Computed values

In experiments on Mg2B2O5 (P-1), the volume is 9.57 Å³/atom (diffraction). Within r2SCAN meta-GGA, Mg₂B₂O₅ (No. 2) is found to have a cell volume per atom of 9.5 Å3/atom.